Simulation summary

Q: What does PET-MAD-S 1.6 (machine-learned potential) give for CdHgSSe (R3m, rhombohedral) (biaxial ε_∥ = -2%, (0001) plane)?
A: The lowest optical-branch frequency at the BZ center (negative for an imaginary mode) is 26.34 cm⁻¹.

Q: What does PBEsol give for ordered Ga0.5Al0.5 (R-3m, rhombohedral) (biaxial ε_∥ = -3%, (0001) plane) (remark: doubtful: the k-mesh, or the interpolation on it, may be too coarse)?
A: The c-axis lattice parameter is 14.36 Å, the density is 4.773 g/cm³, the mean nearest-neighbour distance is 2.849 Å, the shortest Al–neighbor distance in the first coordination shell is 2.849 Å, the distance from Al to its farthest first-shell neighbor is 2.904 Å and the out-of-plane strain normal to (0001) is 5.509 %.

Task: estimate the PBE+U result for Cs3FeF5 (P4/mbm, tetragonal).
Answer: maximum local spin moment 3.770 Bohr magnetons

Task: estimate the PBEsol result for HfTa2C3 (C2/m) (+1.5% uniaxial strain along [010]).
Answer: average DOS within approximately ±0.4 eV of the Fermi level 0.282 states/eV per atom

Q: What does LDA give for CuSn2Zn3O6 (Pmm2, orthorhombic) (P = 6 GPa)?
A: The average DOS within approximately ±0.4 eV of the Fermi level is 0.173 states/eV per atom.

Task: estimate the PET-OMat-S (machine-learned potential) result for Co6PtNi (P-6m2, hexagonal) (+1% uniaxial strain parallel to [11-20]).
Answer: strain energy 0.844 meV/atom and uniaxial stress (tension positive) 2.285 GPa

Q: What does PBE give for wurtzite AlSb (biaxial ε_∥ = -0.5%, (11-20) plane) (remark: doubtful)?
A: The low-frequency dielectric constant is 13.0.
Measurements on unstrained AlSb (F-43m) find a static permittivity of 12.04.

Q: What does PBEsol give for Be3CdS3Se (R3m, rhombohedral)?
A: The bulk modulus B_0 is 78 GPa.

Q: What does LDA give for Pd2NiCd (Pmm2, orthorhombic) (without spin polarization) (remark: doubtful)?
A: The average DOS within approximately ±0.4 eV of the Fermi level is 0.954 states/eV per atom.

Q: What does PBE give for ordered Sn0.5Ge0.5O2 (Cmmm, orthorhombic) (+1.5% uniaxial strain parallel to [001])?
A: The lowest optical-branch frequency at the BZ center (negative for an imaginary mode) is 65.49 cm⁻¹.

Task: estimate the PBE+D3(BJ) result for KLaSn2O6 (P4/mmm, tetragonal) (+2% uniaxial strain parallel to [001]).
Answer: computed smallest direct gap 1.883 eV

Q: What does PET-OMat-S (machine-learned potential) give for ZnSnCTe (I212121, orthorhombic) (biaxial ε_∥ = -2%, (001) plane)?
A: The atomic volume is 21.9 A^3/atom.

Task: estimate the LDA result for Cd2HgS2Se (Cm, monoclinic).
Answer: formation energy -0.50 eV per atom

Task: estimate the HSE06 result for α-CuInSe2 (shear strain of +0.75% between the [100] and [001] directions).
Answer: computed smallest direct gap 0.757 eV
As measured, unstrained CuInSe2 (chalcopyrite, I-42d) has a band gap of 1.02 eV (300 K).

Q: What does PBEsol give for NaInB2C2 (P-3m1, trigonal)?
A: The average DOS within approximately ±0.2 eV of the Fermi level is 0.245 states/eV per atom.

Q: What does LDA give for Ba2ZrTiO6 (Fm-3m, cubic) (-0.5% uniaxial strain parallel to [110])?
A: The atomic volume is 13.2 A^3/atom.